Simulation summary

According to DFT (PBEsol), the orthorhombic GaIn4P4Sb(1 0 0) surface (Imm2) (slab thickness = 6.3 Å) has a γ_surf of 0.7 J/m². According to HSE06 hybrid DFT, the tetragonal FO3ScSr2(1 0 0) surface (P4/nmm) (slab thickness = 6.0 Å) has a calculated band gap Eg of 3.5 eV. In the lab, bulk FO3ScSr2 (K2MgF4-type layered perovskite, I4/mmm) shows a band gap of 5.38 eV (powder, diffuse reflectance spectroscopy). At the AM05 level, a slab cut parallel to the (110) plane of Au4MnY (ca. 8 Å thick, outermost gold exchanged for silver) (remark: doubtful) shows a DOS spin polarization near EF of -18.07 %. According to HSE12s, a slab cut parallel to the (001) plane of GeHfNb2 (thickness: approx. 8 Å, indexing: ordered cell, substitution: Ta for outermost Nb) has a D(E) averaged from about 0.2 eV below to about 0.2 eV above EF of 0.728 states/eV per atom. According to r2SCAN meta-GGA, the (100) surface of SrMnNiAs2 (I-4m2) (4.0 Å film) has a largest local spin magnetic moment μ_spin of 3.683 μ_B. According to DFT (PBEsol), the (100) surface of Co2Pd6Ni (Fmmm) (7.6 Å film) has a ⟨dNN⟩ of 2.500 Å, a slab thickness d between the centres of the outermost atoms of 5.750 Å and a closest atom–atom distance of 2.458 Å. According to HISS, the tetragonal F5KRb4(1 0 0) surface (I4/m) (slab thickness = 8.8 Å) has a calculated Eg^dir of 7.224 eV. According to DFT (PBEsol), the tetragonal LaMgSn(1 0 0) surface (I4/mmm) (slab thickness = 9.1 Å) has a D(E) averaged from about 0.2 eV below to about 0.2 eV above EF of 0.753 states/eV per atom. At the r2SCAN meta-GGA level, the point defect Ge_Si in B20 nickel monosilicide (1 out of 16) shows a substitution energy of 0.7 eV. According to r2SCAN+rVV10, the point defect Cd_Ca in orthorhombic Al4CaNi2Sc (Amm2) (1 out of 4) has a D(E) averaged from about 0.4 eV below to about 0.4 eV above EF of 0.440 states/eV per atom. At the r2SCAN meta-GGA level, a (100) film of Au2Cu8Si (about 13 Å thick (on the ordered crystal's own axes)) shows an electron work function of 4.6 eV. According to optB88-vdW, the point defect Rh_Hg in coloradoite (mercury(II) telluride) (1 out of 16) (remark: doubtful) has a total spin magnetic moment of the cell of 1.002 μ_B and a largest local spin magnetic moment μ_spin of 0.446 μ_B. At the DFT (PBEsol) level, the cubic Cu2OTi3(0 0 1) surface (P4132) (slab thickness = 5.0 Å) shows a D(E) averaged from about 0.2 eV below to about 0.2 eV above EF of 1.004 states/eV per atom. At the r2SCAN meta-GGA level, triclinic Lu5S4ScSe4 (P1) shows a D(E) averaged from about 0.4 eV below to about 0.4 eV above EF of 0.254 states/eV per atom and an enthalpy of mixing ΔH_mix from the C2/m end members Sc3Se2S2 and Lu3Se2S2 of 0.230 meV atom⁻¹. According to SOGGA, tetragonal Mg2ScZn (I4/mmm) has a D(E) averaged from about 0.2 eV below to about 0.2 eV above EF of 0.456 states/eV per atom. According to HSE06 hybrid DFT, hexagonal Ge3Mg2O8 (P63mc) has an E_f of -2.0 eV atom⁻¹.